DFT results

[PET-MAD-S 1.6+D3(BJ) (machine-learned potential)] ordered Sc0.75In0.25N [Pmmm, orthorhombic]: volume = 11.5 Å³ per atom
[MS2] Pt [Im-3m]: volume = 15.1 Å³ per atom [experiment: Pt (Fm-3m): volume 15.09 Å³/atom (diffraction)]
[DFT (PBE)] vanadium dioxide [I4/m, tetragonal], at 5 GPa: volume = 11.6 Å³ per atom [experiment: VO2 (P21/c) at ambient pressure: volume 9.79 Å³/atom (diffraction)]
[PET-OMat-S (machine-learned potential)] TaNbCo4 [F-43m]: volume = 12.6 Å³ per atom